Q: What does PBEsol give for the (010) Ge3SiC surface (Cm, monoclinic) (7.3 Å thick film)?
A: The calculated smallest direct gap is 0.422 eV.

Q: What does PBEsol give for the (10-10) surface of Tl2ZrF6 (P-3m1) (21.0 Å film)?
A: The calculated smallest direct gap is 5.070 eV.

Task: estimate the PBEsol result for the (11-20) Ga2BP3 surface (P3m1, trigonal) (3.6 Å thick film).
Answer: calculated smallest direct gap 1.754 eV

Task: estimate the HSE06 result for a two-dimensional crystal of In2SiS3 (P-1, triclinic) (3-layer stack).
Answer: calculated smallest direct gap 2.470 eV and hole mass (harmonic mean over directions) 2.106 m_e

Task: estimate the HSE03 result for Cs2PbSn2Te4 (C2/m, monoclinic).
Answer: calculated smallest direct gap 1.109 eV

Task: estimate the PBEsol result for LaCuO3 (Ama2, orthorhombic).
Answer: calculated smallest direct gap 1.047 eV

Task: estimate the PBEsol result for the (11-20) surface of Pb4SnS2Se3 (R-3m) (8.5 Å film).
Answer: calculated smallest direct gap 0.871 eV

Task: estimate the LDA result for HgZn2SSe2 (I-4m2, tetragonal).
Answer: calculated smallest direct gap 0.214 eV

Task: estimate the r2SCAN result for the (11-20) surface of rhombohedral KO3I (R3m) (12.3 Å film).
Answer: calculated smallest direct gap 3.476 eV
Experimentally, bulk KO3I (P1) has an optical gap of 4.02 eV (single crystal, 298 K, optical absorption edge).

Q: What does HSE06 give for the (010) BaTeI surface (Immm, orthorhombic) (9.7 Å thick film)?
A: The calculated smallest direct gap is 2.003 eV.

Task: estimate the HSE06 result for the (100) KAg2PSe4 surface (I-42m, tetragonal) (10.3 Å thick film).
Answer: calculated smallest direct gap 1.961 eV

Q: What does GW (G₀W₀@r2SCAN) give for the (100) surface of K2SnBr4 (C2/m) (18.6 Å film)?
A: The calculated smallest direct gap is 4.465 eV.

Task: estimate the HSE12 result for a two-dimensional crystal of LiSnBr3 (Cmc21, orthorhombic) (1-layer-thick film).
Answer: calculated smallest direct gap 4.065 eV

Q: What does PBEsol give for the (11-20) Ca2TeCl2 surface (P-3m1, trigonal) (9.0 Å thick film)?
A: The calculated smallest direct gap is 2.716 eV.

Task: estimate the HISS+SOC result for K2HOBr (P21/m, monoclinic).
Answer: calculated smallest direct gap 5.749 eV

Task: estimate the r2SCAN+SOC result for the (010) Ba2CN2I2 surface (C2/m, monoclinic) (11.9 Å thick film) (remark: doubtful: the cells may differ in a second way, such as a distortion that only some of them made, so their differences needn't come from the stated change).
Answer: calculated smallest direct gap 3.715 eV

Task: estimate the PBEsol result for the (010) ordered AlAs0.4Sb0.6 surface (Cm, monoclinic) (4.2 Å thick film).
Answer: calculated smallest direct gap 1.655 eV

Task: estimate the HSE06+D3 result for a sheet of PdSe6I2 (P-1) (1 layer).
Answer: calculated smallest direct gap 2.277 eV

Q: What does HISS give for Rb2Ni3S4 (Fmmm, orthorhombic)?
A: The calculated smallest direct gap is 3.177 eV.

Q: What does PBEsol+D3 give for Ba2CaB2S6 (C2/m, monoclinic)?
A: The calculated smallest direct gap is 2.035 eV.

Q: What does HSE06+D3 give for a two-dimensional crystal of diindium trisulfide (Cm, monoclinic) (1-layer-thick film)?
A: The calculated smallest direct gap is 2.708 eV.
In experiments on bulk In2S3 (β, tetragonal, spinel type, I41/amd), the smallest direct gap is 2.03 eV.

Task: estimate the PBEsol result for the (001) potassium dioxodithiomolybdate surface (C2/c, monoclinic) (4.1 Å thick film).
Answer: calculated smallest direct gap 2.621 eV

Task: estimate the HSE06 result for the (100) plumbic oxide surface (Pnma, orthorhombic) (4.1 Å thick film).
Answer: calculated smallest direct gap 1.229 eV

Task: estimate the HSE06 result for the (10-11) calcium titanium trioxide surface (R-3, rhombohedral) (13.1 Å thick film).
Answer: calculated smallest direct gap 5.057 eV
In the lab, bulk CaTiO3 (orthorhombic perovskite, Pnma) shows a smallest direct gap of 3.5 eV (Gamma-Gamma, approximate).

Q: What does HSE06 give for the (11-20) surface of MgLa2HfO6 (R-3) (8.6 Å film)?
A: The calculated smallest direct gap is 5.045 eV.

Q: What does HSEsol+SOC give for the (11-20) ordered In0.25Al0.75N surface (R3m, rhombohedral) (6.4 Å thick film)?
A: The calculated smallest direct gap is 2.501 eV.

Task: estimate the HSE06 result for the (001) SrCuO4 surface (P-1, triclinic) (6.1 Å thick film) (remark: doubtful: the gap is so narrow that the bands may be crossed or inverted).
Answer: calculated smallest direct gap 0.033 eV

Task: estimate the HISS result for ordered Rb2S0.5Se0.5 (P4/mmm, tetragonal).
Answer: calculated smallest direct gap 3.127 eV

Q: What does PBEsol give for InAl3As3Sb (P3m1, trigonal)?
A: The calculated smallest direct gap is 0.336 eV.

Task: estimate the r2SCAN-L result for the (001) surface of low cristobalite (silicon(IV) oxide) (7.0 Å thick film).
Answer: calculated smallest direct gap 3.863 eV
In the lab, bulk SiO2 (P42/mnm) shows an optical gap of 8.75 eV (single crystal, 290 K, optical absorption threshold).

Q: What does r2SCAN give for the (100) surface of Ag2GeS3 (Imm2) (7.6 Å film)?
A: The calculated smallest direct gap is 1.447 eV.
As measured, bulk Ag2GeS3 (Cmc21) has a smallest direct gap of 2.13 eV (powder, UV-vis diffuse reflectance).

Task: estimate the HSE06 result for Fr3OI (P63/mmc, hexagonal).
Answer: calculated smallest direct gap 2.354 eV